PBEsol+U run on SrPbFeTaO6 (F-43m, no. 216) (remark: not the ground state) finished: mean atomic volume = 12.5 Å³/atom
r2SCAN run on Ga2Al4P3Sb3 (P-4m2, no. 115) finished: mean atomic volume = 24.6 Å³/atom
r²SCAN+D3(BJ)-ATM run on Ca2LuWO6 (C2/m) finished: mean atomic volume = 12.7 Å³/atom
PBEsol run on MoPt3Cu2 (P4/mmm, no. 123) finished: mean atomic volume = 13.8 Å³/atom
r²SCAN+SOC run on BaSr2ZrAl2O9 (P-3m1, no. 164), (0001)-plane biaxial strain: -1% finished: mean atomic volume = 12.1 Å³/atom
HSE06 run on hcp elemental silver, (11-20)-plane biaxial strain: +2% finished: mean atomic volume = 18.1 Å³/atom [experiment: unstrained Ag (P63/mmc): volume 17.81 Å³/atom (diffraction)]
r²SCAN+rVV10 run on CaGe3S4 (Pm, no. 6), (010)-plane biaxial strain: +2.4% (remark: doubtful: this method may have relaxed the cell to another structure than the given one) finished: mean atomic volume = 21.4 Å³/atom
LDA run on Al2B3N5 (I-4m2, no. 119), at p = 4 GPa finished: mean atomic volume = 7.3 Å³/atom
PBEsol+D3 run on CdMg3ZnS2Te3 (Cm, no. 8), (001)-plane biaxial strain: -2.4% finished: mean atomic volume = 27.1 Å³/atom
HISS run on BaIn2Sb (P4mm, no. 99) finished: mean atomic volume = 33.8 Å³/atom
HSE06+D3(BJ) run on HfTiSe2Te2 (Pm, no. 6), (100)-plane biaxial strain: +1% finished: mean atomic volume = 24.6 Å³/atom
vdW-DF-C09 run on TaOCl2Br (C2/m, no. 12) finished: mean atomic volume = 22.8 Å³/atom
PBEsol run on Mg3Sc2Ru (P4/mmm, no. 123) finished: mean atomic volume = 20.6 Å³/atom
PBEsol run on TaCoGe (P4/nmm, no. 129), -0.75% [001] uniaxial strain finished: mean atomic volume = 13.8 Å³/atom
PET-MAD-S 1.6 (machine-learned potential) run on La2Ti4PdRh3 (Amm2, no. 38) finished: mean atomic volume = 20.2 Å³/atom
PET-OMat-S (machine-learned potential) run on FeNiPt8 (P2/m, no. 10) finished: mean atomic volume = 14.9 Å³/atom